Formula; Space group; System; Theory; Computed VBM–CBM gap [eV]; experiment
Mg2CdO3; C2/c; -; HSE06; 3.11; -
TaNbNi2Ga2; P-4m2; -; HSE06; 0.23; -
Ba2InO3F; P4/nmm; -; PBEsol; 2.26; band gap = 4.28 eV (powder, diffuse reflectance)
W6PtAl; Pm-3; -; LDA; 0.00; -
VPd; Pmma; +1.5% axial strain in the [100] direction; HSE12; 0.00; -
Hg2Mg2S3Se; Pmm2; on the lattice of Cd2Mg2S3Se; HSE06; 1.77; -
TiVIr2O8; Immm; -; PBEsol+U; 0.00; -
Sn6S2Se3Te; P2/m; on the lattice of Pb6S2Se3Te; r2SCAN+rVV10; 0.00; -